Crystal; Space group; Case; Theory; Remark; Volume [Å³/atom]; expt.
GeHfNZr; R3m, no. 160; -3% uniaxial strain along [0001]; PBEsol; -; 15; -
CoDy₂La₃Pb₃; P6₃/mcm, no. 193; -; PBE; -; 30; -
AsInNV; P3m1, no. 156; -; r2SCAN; -; 18; -
ordered Hf₀.₅Zr₀.₂₅Ti₀.₂₅O₂; Pmm2, no. 25; -; PBEsol; -; 11; -
wurtzite Si₀.₅Ge₀.₅; P6₃mc, no. 186; -; PBEsol; -; 21; -
TaMnB2; Amm2; -0.75% biaxial strain in the (010) plane; PBEsol; -; 10; -
Ir2WTiO8; Pm; -; revTPSS; -; 11; -
C14 Laves phase Fe₂Nb; P6₃/mmc, no. 194; -; SevenNet-l3i5 (machine-learned potential); -; 13; -
thortveitite-type As₂Mg₂O₇; -; -; PBE; -; 12; volume 11.77 Å³/atom (diffraction)
thortveitite-type O₇V₂Zn₂; -; at 1.5 GPa; PBE; -; 13; O7V2Zn2 (C2/m) at ambient pressure: volume 12.71 Å³/atom (diffraction)
BaVO2S; P4/mmm; -; CHGNet 0.3.0 (machine-learned potential); -; 16; -
ordered Sc₀.₄In₀.₄Al₀.₂N; C2/m, no. 12; -; CHGNet 0.3.0 (machine-learned potential); -; 12; -
CuAl2-type CrSb₂; -; spins alternating (001) planes; PBE; -; 21; CrSb2 (Pnnm): volume 22.59 Å³/atom (diffraction)
ordered Sc₀.₄In₀.₂Ga₀.₄N; R3m, no. 160; -; PBEsol; -; 11; -
Cd3SeTe2; P3m1; -; PET-OMAD-S+D3(BJ) (machine-learned potential); -; 31; -
F₃O₄PPt₃; R3, no. 146; -; MACE-MPA-0 (machine-learned potential); -; 17; -
GeSiTi; P2, no. 3; -; PET-OMat-S (machine-learned potential); -; 15; -
CaLaO₆Ti₂; Fm3̄m, no. 225; at 1.5 GPa; PBE; -; 12; -
Sn₂V; P6₂22, no. 180; -; PBEsol; -; 19; Sn2V (Fddd): volume 20.24 Å³/atom (diffraction)
Cu₂GaO₄Sc; P3̄m1, no. 164; +1.5% biaxial strain in the (0001) plane; r2SCAN; -; 12; -
wurtzite TeZn; P6₃mc, no. 186; -; PBE; -; 29; volume 27.59 Å³/atom (diffraction)
CClLaN₂; P2₁/m, no. 11; +3% biaxial strain in the (001) plane; PBEsol; -; 16; unstrained CClLaN2 (P21/m): volume 15.92 Å³/atom (diffraction)
rhombohedral BiAlO3; R3c; -3% biaxial strain in the (0001) plane; PBEsol; -; 11; -
ZrGeO4; P21; -; rigid-ion Morse (force field); doubtful: it relaxed to a cell whose proportions differ from the given one's by over 8%; 11; ZrGeO4 (I41/a): volume 10.41 Å³/atom (diffraction)